First-principles data

According to HSE06, Li2CaMo6Se8 (P1) has a calculated direct gap E_g^dir of 1.96 eV and a calculated band gap with SOC of 1.87 eV. At the HSE06 level, CaTiO₃ (R3c) shows a ΔE_f of -3.27 eV atom⁻¹. Experimentally, CaTiO3 (α) has a formation enthalpy of -1658.5 kJ/mol (298 K). At the r²SCAN level, Hf₃GeO₈ (P4̄3m) shows a cell volume per atom of 10.7 A^3/atom. At the r²SCAN level, Hf₇TeO₁₆ (P1) shows a cell volume per atom of 11.8 A^3/atom. At the r²SCAN level, Pb₂HfO₆ (P2/c) shows a G of 60 GPa and a tensile modulus of 158 GPa. According to r²SCAN, Ta₁₂InGa₃C₈Sb (P3m1) has a cell volume per atom of 13.9 A^3/atom. According to r²SCAN, the TiFeSb (112) surface (Pnma) has a γ_surf of 1.08 J/m². At the r²SCAN level, CsNdIr₄Si₄ (P4mm) shows a cell volume per atom of 20.9 A^3/atom. At the HSE06 level, Ca5Tc6O24 (C2) shows a cell volume per atom of 13.7 A^3/atom. According to r2SCAN+rVV10, alpha-Y₂Si₂O₇ (P1̄) has a volumetric mass density of 4.41 g/cm^3, an E_hull (compound itself excluded from the hull) of -27 meV atom⁻¹ and an E_coh of 7.03 eV atom⁻¹. In experiments on Y2Si2O7 (P-1), the density is 4.18 g/cm³ (α, theoretical (X-ray) density). According to r²SCAN, the Li₂CuZn (331) surface (Fm3̄m) has a vacuum work function of 3.28 eV. At the r2SCAN+rVV10 level, Bi₂O₃ (P2₁/m) shows a calculated direct gap E_g^dir of 2.88 eV. Experiment gives Bi2O3 (β, tetragonal, P-421c) a band gap of 2.58 eV. At the HSE06 level, Ba₂TaAs₃ (C2/c) shows a calculated band-gap energy of 0.95 eV. According to r2SCAN+rVV10, CsCuSiTe2S (C2221) has a compression modulus of 17 GPa. At the r2SCAN+rVV10 level, the point defect V_Te× in Sr₈Bi₃SbTe₂ (P1) (at the Te-rich extreme) shows a defect formation energy of 4.60 eV. At the r2SCAN+rVV10 level, cubic CsSnCl3 (Pm-3m) shows a G of 12 GPa and a tensile modulus of 31 GPa. At the RPA, on RPBE's structures level, the MgCu₂Be₃ (101̄0) surface (P6/mmm) (sites: 1) shows a ΔE_Cl* (RPA) of -2.19 eV, a ΔE_ads of OH at the RPA level of -1.97 eV and a ΔE_Cl* − ΔE_OH* at the RPA level of -0.23 eV. At the r2SCAN+rVV10 level, Sr₂BeAs₂ (Pmmn) shows a net magnetic moment μ of 0.00 μ_B/atom. At the r2SCAN+D4 level, CuScI4 (C2/m) shows a net magnetic moment μ of 0.00 μ_B/atom. At the r²SCAN level, the Os₂GaAl₃ (001) surface (Amm2) (remark: may be polar) shows a γ_surf of 2.06 J/m². At the r2SCAN, against HSE06's band edges level, the point defect Zn_As in TaAsO₄ (I4̄) shows a donor energy level below the bottom of the conduction band of 3.70 eV, a Zn acceptor binding energy measured from the VBM of 1.18 eV and an ionisation energy of the defect's deepest level with respect to the closer band edge of 1.18 eV. At the r²SCAN level, post-perovskite CaPtO₃ shows a ΔE_f of -1.79 eV atom⁻¹. According to r²SCAN, the (001) surface of TaGa2Al (I4/mmm) has a γ_surf of 1.75 J/m². At the r2SCAN+rVV10 level, a (101̄7) slab of (SF₆)(F₂) (R3̄) shows a γ_surf of 0.05 J/m². At the r2SCAN+rVV10 level, the Li₂MgCl₄ (211) surface (Imma) shows a γ_surf of 0.37 J/m². At the r²SCAN level, Sr₆Zr₂SnO₁₀S₂ (P1̄) shows a G of 59 GPa and a tensile modulus of 149 GPa. According to PBEsol ΔSCF, scaled to measurement, RbBa2Sr2Ca2H5S4 (Ccce) has an estimated energy of the first Ce³⁺ 4f–5d absorption band of 2.11 eV. At the r2SCAN+rVV10 level, Cs₃SeS₄ (P1̄) shows a compression modulus of 13 GPa. At the r2SCAN+rVV10 level, the K₃Al₅Te₈ (110) surface (C2) shows a γ_surf of 0.28 J/m². According to r²SCAN, Ta₁₄HgGa₃SnC₁₀ (P3m1) has a compression modulus of 222 GPa. According to HSE06, Cu₆Zn₇Al₄Se₁₆ (P1) has a calculated direct gap E_g^dir of 1.77 eV. At the HSE06 level, Na₄Cu₆Mg₂As₄S₁₃ (I4̄2m) shows a calculated band-gap energy of 2.40 eV.